Calculated properties

With PET-OMat-S (machine-learned potential), we obtain for orthorhombic ordered Sr$_{0.25}$Ca$_{0.75}$Si$_2$ in C222, no. 21 (ε_[010] = -2.4%, uniaxial) a volume per atom of 21.3 Å³ per atom.
With DFT (PBEsol), we obtain for tetragonal Hf$_3$Nb$_2$S$_{10}$ in I4/mmm, no. 139 a volume per atom of 18.7 Å³ per atom.
With PET-OMat-S+D3(BJ) (machine-learned potential), we obtain for matlockite-type BaFI a volume per atom of 28.9 Å³ per atom. Experimentally, it has a volume of 28.74 Å³/atom (diffraction).
Calculations on Al2PAs in P3m1 (+2% biaxial strain in the (0001) plane) with GFN1-xTB (tight binding) yield a volume per atom of 22.1 Å³ per atom.
With DFT (LDA), we obtain for B82 Ni$_2$In a volume per atom of 13.1 Å³ per atom. When it is measured, the volume is 13.56 Å³/atom (diffraction).
With DFT (PBEsol), we obtain for Mg3Cd3S4Se2 in Cm a volume per atom of 19.6 Å³ per atom.
Calculations on ScIn3N4 in Cm with DFT (PBEsol) yield a volume per atom of 15.2 Å³ per atom.
Calculations on cubic ZrO$_2$ with SCAN yield a volume per atom of 10.9 Å³ per atom. Measurements on ZrO2 (Fm-3m) find a volume of 10.99 Å³/atom (diffraction).
Calculations on rhombohedral ordered Ge$_{0.75}$Si$_{0.25}$ in R3m, no. 160 (biaxially strained by -1.2% in the (11$\bar{2}$0) plane) with SevenNet-0 (machine-learned potential) yield a volume per atom of 22.4 Å³ per atom.
Calculations on monoclinic In$_2$GaP$_3$ in Cm, no. 8 (chemically ordered, P1) with MACE-MPA-0 (machine-learned potential) yield a volume per atom of 24.8 Å³ per atom.
With optB88-vdW, we obtain for trigonal Ta$_4$MoS$_8$ in P$\bar{3}$m1, no. 164 (ε_[0001] = +2.25%, uniaxial) a volume per atom of 18.6 Å³ per atom.
Calculations on tetragonal CeO$_2$ in I4$_1$/amd, no. 141 with DFT (PBE) yield a volume per atom of 18.2 Å³ per atom. In the lab, CeO2 (Fm-3m) shows a volume of 13.19 Å³/atom (295 K, diffraction).
Calculations on trigonal Cu$_2$InScO$_4$ in P$\bar{3}$1m, no. 162 (ε_[0001] = +3%, uniaxial) with CHGNet 0.3.0+D3(BJ) (machine-learned potential) yield a volume per atom of 13.3 Å³ per atom.
Calculations on rhombohedral Li$_2$MnV$_3$O$_8$ in R$\bar{3}$m, no. 166 (2 GPa) with MACE-MPA-0 (machine-learned potential) yield a volume per atom of 10.9 Å³ per atom.
With revPBE, we obtain for CuTa in Pm-3m a volume per atom of 15.5 Å³ per atom.
With DFT (PBE), we obtain for trigonal Hg$_2$PBr in P3m1, no. 156 a volume per atom of 27.2 Å³ per atom.
With DFT (r2SCAN), we obtain for monoclinic ordered In$_{0.5}$Ga$_{0.5}$Te$_{0.5}$Se$_{0.5}$ in P2/m, no. 10 (2 GPa) a volume per atom of 24.7 Å³ per atom.
With PET-MAD-S 1.6 (machine-learned potential), we obtain for trigonal HfNb$_2$Mo$_3$N$_6$ in P3m1, no. 156 a volume per atom of 10.6 Å³ per atom.
Calculations on trigonal LaGa$_2$N$_3$ in P$\bar{3}$m1, no. 164 with DFT (PBE) yield a volume per atom of 12.7 Å³ per atom.
Calculations on hexagonal Pd$_2$BiSn in P$\bar{6}$m2, no. 187 with PET-OMAD-S (machine-learned potential) yield a volume per atom of 20.9 Å³ per atom.
With DFT (r2SCAN), we obtain for LaYAl2O6 in R32 (+2.4% uniaxial strain along [11-20]) a volume per atom of 10.7 Å³ per atom.
With PBE+D3(BJ), we obtain for orthorhombic ordered VW$_{0.5}$Mo$_{0.5}$S$_4$ in Pmm2, no. 25 (biaxially strained by +1.5% in the (010) plane) a volume per atom of 17.2 Å³ per atom.
Calculations on D022 TiAl$_3$ in I4/mmm, no. 139 with DFT (PBEsol) yield a volume per atom of 15.6 Å³ per atom.
Calculations on MoRuN2 in P3m1 with DFT (r2SCAN) yield a volume per atom of 10.2 Å³ per atom.
With DFT (PBEsol), we obtain for Fe2SSe in P-6m2 (at 6 GPa) a volume per atom of 12.3 Å³ per atom.
Calculations on tetragonal Ti$_4$CN in I$\bar{4}$m2, no. 119 with GFN1-xTB (tight binding) yield a volume per atom of 12.5 Å³ per atom.
With DFT (PBEsol), we obtain for monoclinic ScB$_3$O$_6$ in C2, no. 5 a volume per atom of 11.6 Å³ per atom.
With vdW-DF-C09, we obtain for cubic Ca$_3$AsSb in Pm$\bar{3}$m, no. 221 (ε_[110] = +2.4%, uniaxial) a volume per atom of 32.1 Å³ per atom.
With PET-MAD-S 1.6 (machine-learned potential), we obtain for trigonal HfW$_2$CN$_2$ in P3m1, no. 156 (2 GPa) a volume per atom of 12.9 Å³ per atom.
Calculations on L12 PdAu$_3$ with PET-OMat-S (machine-learned potential) yield a volume per atom of 17.2 Å³ per atom.
With DFT (LDA), we obtain for trigonal TiSn$_2$S$_2$Se$_4$ in P3m1, no. 156 a volume per atom of 22.2 Å³ per atom.
With SevenNet-0 (machine-learned potential), we obtain for rhombohedral Zn$_2$HfPbO$_6$ in R3, no. 146 a volume per atom of 12.3 Å³ per atom.